Computed values

Task: estimate the rev-vdW-DF2 result for IrPb (P63/mmc).
Answer: calculated E<sub>g</sub> 0.0 eV

Task: estimate the GGA-PBEsol result for Hg2Mg3SSe4 (R3m) (+2.4% uniaxial strain along [0001]) (remark: doubtful: the gap is so narrow that the bands may be crossed or inverted).
Answer: calculated E<sub>g</sub> 0.1 eV

Task: estimate the HISS result for Ni<sub>3</sub>Ga (I4/mmm).
Answer: calculated E<sub>g</sub> 0.0 eV
As measured, Ni3Ga (Cu3Au type, Pm-3m) has a band gap of 0 eV (a metal, no gap).

Q: What does HSE give for FeF2 (I4/mmm) (remark: doubtful)?
A: The calculated E<sub>g</sub> is 3.8 eV.

Task: estimate the GGA-PBEsol result for In3NP2 (P3m1) (-0.8% biaxial strain in the (0001) plane).
Answer: calculated E<sub>g</sub> 0.0 eV

Task: estimate the GGA-PBEsol result for MnPdNi (C2/m).
Answer: calculated E<sub>g</sub> 0.0 eV

Q: What does HSE12 give for IrRh<sub>7</sub> (Fm-3m)?
A: The calculated E<sub>g</sub> is 0.0 eV.

Q: What does MS-B86bl give for AgF<sub>2</sub> (Immm)?
A: The calculated E<sub>g</sub> is 0.0 eV.
Experimentally, AgF2 (alpha-AgF2, Pbca) has a band gap of 2.2 eV (ceramic, spectroscopic ellipsometry).